K$_2$SiO$_3$ (Cmc2$_1$) by HSE06@PBE => calculated band gap 5.58 eV
β-GaSe, +1.6% biaxial strain in the (0001) plane, other dimensions held by LDA => calculated band gap 0.32 eV [observed: unstrained GaSe (P63/mmc): band gap = 1.98 eV (295 K, optical absorption)]
beta-PbO by HSE06@PBE => calculated band gap 2.98 eV [observed: band gap = 2.7 eV (orthorhombic, indirect)]
GeSi$_5$C$_6$ (P3m1), -4.5% biaxial strain in the (0001) plane by HSE06@PBE => calculated band gap 2.21 eV
Cu$_2$InGaSe$_4$ (I$\bar{4}$) by HSE03 => calculated band gap 0.88 eV
Na3Li2F5 (R-3m), +3% uniaxial strain along [0001] by PBEsol => calculated band gap 6.66 eV
tetragonal SnRuSr₂O₆ (I4/m, No. 87), +1.6% biaxial strain in the (001) plane by PBE => calculated band gap 0.00 eV
C (R-3) by LDA => calculated band gap 3.51 eV [observed: C (diamond, Fd-3m): band gap = 5.5 eV (300 K)]